GGA-PBEsol run on Ti2Fe3Pt4 (space group C2/m) finished: min. optical phonon freq. at Γ (imag. as negative) = 79.01 cm⁻¹
r²SCAN run on TiNbCo4Al2 (space group P-4m2), neutral niobium-site vacancy, 32-atom host supercell, chemical potentials taken from the elemental phases (remark: doubtful) finished: ΔEf = 1.27 eV
HSE run on PtPdTe4, (110) film, about 12 Å thick (on the ordered crystal's own axes) finished: calculated energy gap = 0.00 eV
rVV10 run on tetragonal antiperovskite Li2HOCl finished: min. optical phonon freq. at Γ (imag. as negative) = 179.9 cm⁻¹
r2SCAN+rVV10 run on BaMnP2O7 (space group P-1) finished: largest local spin magnetic moment μ_spin = 4.337 μ_B
HSE run on Sr2NiO3Cl (space group P4/nmm) finished: total magnetic moment per atom = 0.14 μ_B/atom
GGA-PBEsol run on Cu3SbTe4 (space group Fmm2) finished: DOS within ~0.4 eV of EF = 0.400 states/eV per atom
PET-OMAD-S (machine-learned potential) run on NbVP8 (space group C2) finished: average volume per atom = 16.2 Å3/atom
rVV10 run on ordered PtSe1.6Te0.4 (space group P-3m1), neutral selenium-site vacancy (site 4 of 4), 45-site supercell finished: DOS within ~0.4 eV of EF = 0.372 states/eV per atom
GGA-PBEsol run on RbCdInCl6 (space group P312), neutral chlorine self-interstitial, 27-site supercell finished: net spin magnetisation per cell = 1 μ_B, largest local spin magnetic moment μ_spin = 0.558 μ_B
HISS run on CuAl4(0001) slab (space group R-3m), 11.1-Å-thick slab finished: DOS within ~0.2 eV of EF = 0.248 states/eV per atom
PET-MAD-S 1.6 (machine-learned potential) run on NbMo5W (space group Pm) finished: formation energy from the elements = -0.03 eV per atom
r2SCAN+rVV10 run on Bi2SSeI2 (space group Pm), two-dimensional crystal, N = 3 layers finished: directional harmonic mean hole mass ⟨1/mh*⟩⁻¹ = 1.148 m_e
HSE run on TaPd3(100) slab (space group Pmmn), 11.3-Å-thick slab finished: calculated energy gap = 0.00 eV
SCAN+rVV10 run on Hf2ZrTiS8 (space group P3m1), neutral S vacancy (site 6 of 8), 36-atom cell finished: net spin magnetisation per cell = 1.972 μ_B, largest local spin magnetic moment μ_spin = 0.571 μ_B
PET-MAD-S 1.6 (machine-learned potential) run on ordered Mg0.5Cd0.5Se0.5Te0.5(11-20) slab (space group R3m), 4.4-Å-thick slab finished: E_surf = 0.30 J/m^2
PET-OMAD-S (machine-learned potential) run on TaFeSi (space group Pnma), W substituting for Ta, 1 in 8 finished: substitution energy = 0.86 eV
HSE run on Mg2CdZnO4 (space group Pm) finished: length of lattice vector a = 5.799 Å, unit-cell edge length b = 3.333 Å, c lattice constant = 10.68 Å
MVS run on YPt4Ge, (001)-oriented film, approximately 14 Å thick, indexed in the ordered unit cell, with Lu on the outermost Y sites finished: calculated energy gap = 0.00 eV
GGA-PBEsol run on Cr4AgZnS8 (space group I-4m2), neutral chromium on the sulfur site (next to 3 Cr and 1 Zn), 28-atom host supercell, chemical potentials taken from the elemental phases finished: ΔEf = 4.22 eV
r2SCAN+SOC run on Sc4Pt2CuZn (space group C2/m) finished: DOS within ~0.4 eV of EF = 0.556 states/eV per atom
HSE12+SOC run on BaCuSi(100) slab (space group P4/nmm), 8.3-Å-thick slab (remark: doubtful) finished: electron work function = 2.74 eV
r2SCAN+rVV10+SOC run on pyrite PtN2, substitutional cadmium on the platinum site, 1-in-16 replacement finished: substitution energy = 2.64 eV
HSE run on Ba4SrAu2O8 (space group I4/mmm), La substituting for Ba, 1 in 12 (remark: doubtful: a missing or small moment may come from starting with too little spin, or none) finished: net spin magnetisation per cell = 0.000 μ_B, largest local spin magnetic moment μ_spin = 0.000 μ_B
GGA-PBEsol run on TiBi2 (space group Fddd) (remark: without LO-TO splitting) finished: top zone-centre optical mode = 234 cm⁻¹
HSE run on GdPd2Si2 (space group Fmmm) finished: DOS within ~0.4 eV of EF = 0.376 states/eV per atom, spin polarisation of the electronic states near the Fermi level = -5.72 %, largest local spin magnetic moment μ_spin = 7.112 μ_B
GGA-PBEsol run on ordered Cd0.2Hg0.8Te(100) slab (space group Imm2), 4.6-Å-thick slab finished: E_surf = 0.16 J/m^2
LDA run on NaCuF3 (space group Pnma), (100) surface, 8.3 Å film finished: calculated energy gap = 0.00 eV
MACE-MPA-0 (machine-learned potential) run on Zn2SiO4 (space group I-42m) (remark: without LO-TO splitting) finished: top zone-centre optical mode = 855 cm⁻¹
GGA-PBEsol run on Au14ZnIn (space group P4/mmm), Pd substituting for Au (site 2 of 5), 1 in 28 finished: DOS within ~0.4 eV of EF = 0.324 states/eV per atom
PET-OMat-S+D3(BJ) (machine-learned potential) run on BaSr2Sc2O6 (space group I4/mmm), Mg substituting for Sr, 1 in 6 (remark: doubtful: the cell's symmetry or starting geometry may have kept it from a lower structure) finished: substitution energy = 2.06 eV
r²SCAN run on cubic SrRuO3 finished: incompressibility = 182 GPa [experiment: SrRuO3 (Pnma): bulk modulus 171.7 GPa (polycrystal, 97% dense, ultrasonic pulse-echo)]